chalcopyrite-type zinc silicon diphosphide, calcium-for-zinc substitution, sublattice concentration 1/8 / BEEF-vdW / computed largest spacing between adjacent energy levels near the Fermi level: 1.514 eV / computed occupied-unoccupied gap: 1.514 eV; vs lab value: undoped ZnSiP2 (I-42d): band gap = 2.13 eV (77 K, pseudodirect or indirect, weak, E perpendicular to c, possibly defect-related, absorption)
In4GaAl2As7 in Cm, neutral As vacancy (site 4 of 7), 42-atom cell / HISS (remark: doubtful) / computed largest spacing between adjacent energy levels near the Fermi level: 0.993 eV / total magnetization of the cell: 1 μ_B
tetragonal Rb2ZrBr6 in I4/m, cesium-for-rubidium substitution, sublattice concentration 1/8 / evGW@r²SCAN / computed largest spacing between adjacent energy levels near the Fermi level: 5.828 eV / computed occupied-unoccupied gap: 5.828 eV
monoclinic CsGaSe2 in C2 / DD-r²SCANH / computed largest spacing between adjacent energy levels near the Fermi level: 4.503 eV / computed occupied-unoccupied gap: 4.503 eV
monoclinic CaScAuTe3 in P21/m / HSEsol / computed largest spacing between adjacent energy levels near the Fermi level: 0.579 eV / computed occupied-unoccupied gap: 0.579 eV
rhombohedral KTlCl2 in R-3m, neutral potassium vacancy, 28-atom supercell / DD-r²SCANH / computed largest spacing between adjacent energy levels near the Fermi level: 4.758 eV / total magnetization of the cell: 1 μ_B / highest spin moment of any atom: 0.078 μ_B
scheelite-type calcium molybdenum oxide, copper-for-calcium substitution, sublattice concentration 1/4 / LDA+U / computed largest spacing between adjacent energy levels near the Fermi level: 1.563 eV / computed occupied-unoccupied gap: 1.222 eV; vs lab value: undoped CaMoO4 (I41/a): band gap = 4.76 eV (single crystal, optical absorption edge)
monoclinic WAlO4 in C2/m, titanium-for-aluminum substitution, sublattice concentration 1/8 / r²SCAN+rVV10 (remark: doubtful: a missing or small moment may come from starting with too little spin, or none) / computed largest spacing between adjacent energy levels near the Fermi level: 1.215 eV / computed occupied-unoccupied gap: 0.000 eV
tetragonal PtS (platinous sulfide) in P42/mmc, silicon-for-sulfur substitution, sublattice concentration 1/16 / DFT-HSE06 / computed largest spacing between adjacent energy levels near the Fermi level: 0.648 eV / computed occupied-unoccupied gap: 0.501 eV / total magnetization of the cell: 2 μ_B / highest spin moment of any atom: 0.185 μ_B; vs lab value: undoped PtS (P42/mmc): band gap = 0.64 eV (thermal gap)
orthorhombic Pb3O4 (trilead tetraoxide) in Pbam, germanium-for-lead substitution (site 2 of 2), sublattice concentration 1/12 / DFT-HSE06 / computed largest spacing between adjacent energy levels near the Fermi level: 1.742 eV / computed occupied-unoccupied gap: 1.742 eV; vs lab value: undoped Pb3O4 (red lead, P42/mbc): band gap = 2.25 eV
trigonal Na2TiF6 (disodium hexafluorotitanate) in P-31m, neutral sodium vacancy, 27-atom supercell / DFT-HSE06 / computed largest spacing between adjacent energy levels near the Fermi level: 6.051 eV / computed occupied-unoccupied gap: 0.000 eV / total magnetization of the cell: 1 μ_B / highest spin moment of any atom: 0.169 μ_B
monoclinic Tl2PbZrS4 in C2/c / DFT-HSE06 / computed largest spacing between adjacent energy levels near the Fermi level: 1.509 eV / computed occupied-unoccupied gap: 1.509 eV
Y3Sc2Al3O12 in Ia-3d / DFT-HSE06 / computed largest spacing between adjacent energy levels near the Fermi level: 6.133 eV / computed occupied-unoccupied gap: 6.133 eV; vs lab value: band gap = 6.0 eV (garnet, 298 K)
trigonal In6TeS3Se2 in P3m1 / GW (G₀W₀@r²SCAN) / computed largest spacing between adjacent energy levels near the Fermi level: 1.045 eV / computed occupied-unoccupied gap: 1.045 eV
ZnIn2SnP4 in I-42m, Cd substituting for In, 1 in 8 / DFT-r2SCAN / computed largest spacing between adjacent energy levels near the Fermi level: 1.024 eV / computed occupied-unoccupied gap: 0.000 eV
SiS2, sheet / DFT-PBEsol / computed largest spacing between adjacent energy levels near the Fermi level: 1.296 eV / computed occupied-unoccupied gap: 1.296 eV
GeSiO4 in P-421m / DFT-r2SCAN / computed largest spacing between adjacent energy levels near the Fermi level: 3.888 eV / computed occupied-unoccupied gap: 3.888 eV
tetragonal Ga2S2Te in I41md / DFT-HSE06 / computed largest spacing between adjacent energy levels near the Fermi level: 3.055 eV / computed occupied-unoccupied gap: 3.055 eV
orthorhombic Cd3ZnSe2Te2 in Amm2, neutral zinc-on-tellurium antisite, 32-atom supercell / HISS / computed largest spacing between adjacent energy levels near the Fermi level: 1.363 eV / computed occupied-unoccupied gap: 1.363 eV
orthorhombic Si2N2O (disilicon dinitride oxide) in Cmc21 / DFT-HSE06 / computed largest spacing between adjacent energy levels near the Fermi level: 6.642 eV / computed occupied-unoccupied gap: 6.642 eV
B8 magnesium telluride, vanadium-for-magnesium substitution, sublattice concentration 1/36 / DFT-HSE06 (remark: doubtful) / computed largest spacing between adjacent energy levels near the Fermi level: 1.485 eV / computed occupied-unoccupied gap: 1.485 eV; vs lab value: undoped MgTe (F-43m): band gap = 3.67 eV (2 K)
InGa4AsSb4 in Cm, neutral Ga vacancy (site 4 of 4), 30-atom cell / DFT-HSE06 / computed largest spacing between adjacent energy levels near the Fermi level: 0.575 eV / computed occupied-unoccupied gap: 0.000 eV
inverse trirutile Cr2WO6 in P42/mnm, neutral Cr vacancy, 36-atom cell / DFT-HSE06 (remark: not the ground state) / computed largest spacing between adjacent energy levels near the Fermi level: 0.710 eV / computed occupied-unoccupied gap: 0.438 eV / total magnetization of the cell: 18 μ_B / highest spin moment of any atom: 2.587 μ_B
tetragonal Zr3GeO8 in I-42m, neutral oxygen self-interstitial, 24-atom supercell / DFT-HSE06 / computed largest spacing between adjacent energy levels near the Fermi level: 5.621 eV / computed occupied-unoccupied gap: 5.621 eV